DFT results

YAG (yttrium aluminum garnet) (Ia-3d, no. 230), geometry: r2SCAN | an optimally tuned hybrid with spin-orbit coupling | calculated minimum direct energy gap 7.61 eV; vs experimental value: band gap 8.0 eV
MgNi3C (Pm-3m) | r2SCAN+rVV10 | spin moment per Ni atom 0.16 Bohr magnetons
orthorhombic samarium orthoaluminate | AM05 | aggregate shear modulus 116 GPa | isotropic Young's modulus 290 GPa | ν_iso 0.246 | C11 286 GPa | C12 107 GPa | C13 117 GPa; vs experimental value: shear modulus 123 GPa (perovskite, isotropic aggregate)
orthorhombic trinickel boride (Pnma, no. 62) | HSEsol | enthalpy of formation -0.21 eV atom⁻¹; vs experimental value: formation enthalpy -88.9 kJ/mol, or -0.23 eV/atom (orthorhombic, 298 K)
hexagonal Zr5Ge3 (P63/mcm, no. 193) | LAK | net spin moment 0.02 μB/atom
tetragonal CsAuCl3 perovskite | PBE+D3 | enthalpy of formation -1.17 eV atom⁻¹
tetragonal Pb2MnO4 (P-421c, no. 114) | r2SCAN+D3 (remark: in its own antiferromagnetic order) | net spin moment 0.00 μB/atom
delta-MoN (P63mc) | r2SCAN0 | calculated band-gap energy 0.00 eV; vs experimental value: band gap 0 eV (a metal, no gap)